Simulation summary

Calculations on O substituting for C in tetragonal TiNb4C4 in I4/m (1-in-16 replacement) with vdW-DF3-opt1 yield a DOS within ~0.4 eV of E_F of 0.447 states/eV per atom. With PBEsol, we obtain for hexagonal Y3NiGa3Si2 (10-10) in P-62m (11.8 Å thick film) a workfunction of 3.13 eV. Experimentally, Ni2GeO4 (Fd-3m) has an ordered moment of 2.2 μB (spinel, for Ni, neutron diffraction). Calculations on spinel Ni2GeO4 with HSE06 yield a calculated max. energy gap near E_F of 3.728 eV, a calculated HOMO-LUMO energy gap ΔE_HL of 3.728 eV and a maximum atom-resolved spin moment of 1.738 μ_B. With DD-RSH-CAM, we obtain for orthorhombic RbKAuBi in Ama2 a calculated max. energy gap near E_F of 1.513 eV and a calculated HOMO-LUMO energy gap ΔE_HL of 1.513 eV. Calculations on the (10-10) surface of La3RuIn in P63/mmc (6.5 Å film) with HSE06 yield a calculated bandgap of 0.00 eV. Calculations on rhombohedral LuScO2 (11-20) in R-3m (3.5 Å thick film) with LDA (remark: doubtful: it includes the strain energy of another functional's geometry) yield a specific surface energy of 1.18 J m-2. Calculations on hexagonal Y2TeSe (11-20) in P63/mmc (8.2 Å thick film) with PBEsol yield an average nearest-neighbour interatomic distance of 2.819 Å, a distance between the top and bottom atomic planes of the slab of 6.582 Å and a shortest interatomic distance of 2.718 Å. With PBEsol, we obtain for monoclinic NaLiZnSe2 (010) in C2/m (4.0 Å thick film) a specific surface energy of 0.43 J m-2. With SevenNet-0 (machine-learned potential), we obtain for a neutral vacancy on the Te sublattice (site 3 of 3) in monoclinic Zn8S3Se2Te3 in Pm (32-atom simulation cell, with respect to the elemental phases) a formation enthalpy of 2.32 eV. With rVV10, we obtain for Bi substituting for Se (site 2 of 4) in trigonal TiMo3Se4Te4 in P3m1 (1-in-12 replacement) a calculated HOMO-LUMO energy gap ΔE_HL of 0.000 eV. With r²SCAN+SOC, we obtain for tetragonal SrAg3Ga (100) in I4mm (4.7 Å thick film) a DOS within ~0.2 eV of E_F of 0.517 states/eV per atom. With SCAN+rVV10, we obtain for a neutral vacancy on the Cu sublattice (site 3 of 5) in orthorhombic LaCu10In in Pmmm (calculated in a cell of 24 atoms) a DOS within ~0.4 eV of E_F of 0.387 states/eV per atom. Calculations on monoclinic Sc5NO5 (100) in C2/m (14.0 Å thick film) with LDA (remark: doubtful: it includes the strain energy of another functional's geometry) yield a specific surface energy of 2.93 J m-2. With HSE06, we obtain for a neutral H interstitial in Rb2MnF5 in P4/mmm (32-atom cell) a calculated HOMO-LUMO energy gap ΔE_HL of 0.000 eV. With r²SCAN+rVV10, we obtain for orthorhombic BaCoO3 (010) in Cmcm (9.6 Å thick film) a net spin moment of 0.60 Bohr magnetons per atom. Experiment gives TiCo2Si (Fm-3m) a saturation moment per atom of 0.49 μB (L2_1 Heusler, 5 K, SQUID magnetometry). Calculations on L21 TiCo2Si with OFR2 yield a net spin moment of 0.50 Bohr magnetons per atom. Calculations on a neutral vacancy on the Rb sublattice in tetragonal RbMgBi in P4/nmm (24-atom simulation cell, with respect to the elemental phases) with r²SCAN yield a formation enthalpy of 1.85 eV. With HSE06+D3, we obtain for Pb substituting for Sn (site 3 of 3) in ZrSn3S8 in P3m1 (16.7% Pb) a calculated max. energy gap near E_F of 1.380 eV and a calculated HOMO-LUMO energy gap ΔE_HL of 1.380 eV. With r²SCAN, we obtain for rhombohedral Fe3CoNi (11-20) in R3m (4.9 Å thick film) (remark: not the ground state) a net spin moment of 2.27 Bohr magnetons per atom. Calculations on Ir substituting for Cd in ilmenite CdSnO3 in R-3 (1-in-8 replacement) with r²SCAN yield a substitutional energy of 4.07 eV. With r²SCAN+SOC, we obtain for Sn substituting for Ga (12-fold site) in trigonal Zr3IrGa5 in P31m (1-in-15 replacement) a DOS within ~0.4 eV of E_F of 0.457 states/eV per atom. Calculations on a neutral vacancy on the Zr sublattice (next to 12 Cr and 4 Zr) in trigonal Zr3Cr8Al in P3m1 (36-atom simulation cell, with respect to the elemental phases) with mBEEF (remark: doubtful: it includes the strain energy of another functional's geometry) yield a formation enthalpy of 4.28 eV. With HISS, we obtain for the (110) surface of MgY2Ag in P4/mmm (13.0 Å film) a calculated bandgap of 0.00 eV. With PBEsol, we obtain for tetragonal Cd5S4Se in I-4 a hole effective mass m_h* harmonically averaged over directions of 0.243 m_e. Calculations on the (11-20) surface of YHfCoAs2 in P63mc (8.0 Å film) with HISS+SOC yield a calculated bandgap of 0.36 eV. With SOGGA11, we obtain for F substituting for O (site 1 of 3) in triclinic CuB2SnO6 in P-1 (1-in-18 replacement) a total spin magnetic moment of the cell of 2 μ_B and a maximum atom-resolved spin moment of 0.517 μ_B. With r²SCAN, we obtain for Mg3La3PdAu2 in P31m a DOS within ~0.4 eV of E_F of 0.798 states/eV per atom. Calculations on monoclinic Y6TaNbO14 in C2 with LDA yield a hole effective mass m_h* harmonically averaged over directions of 1.727 m_e. Calculations on ScHfAu4 in P4/mmm with PET-OMAD-S (machine-learned potential) yield a lowest zone-center optical phonon frequency (negative if imaginary) of 62.72 cm^-1. With MS2, we obtain for orthorhombic BaBiCuS3 in Cmcm (remark: doubtful: it includes the strain energy of another functional's geometry) a ΔH_f of -0.98 eV per atom. Calculations on a sheet of In2Sb4Te9 in Cm (2 layers) with vdW-DF (remark: doubtful) yield an effective mass of electrons of 0.36 m_e. Calculations on Zr substituting for Al in WAl12 in Im-3 (1 in 24) with PBEsol yield a substitutional energy of -0.03 eV.